Simulation summary

Within PBE0@PBE, ordered CdSe0.2Te0.8 in I-4 (shear strain of +4.5% between the [110] and [001] directions) is found to have a calculated minimum direct band gap of 1.821 eV. Measurements on unstrained CdSe0.2Te0.8 (alloy, F-43m) find a band gap of 1.43 eV (photoluminescence).
Sn2CdBr6 in P-31m (in the Pb2CdBr6 lattice) was studied in rev-vdW-DF2, where its calculated minimum direct band gap equals 2.155 eV.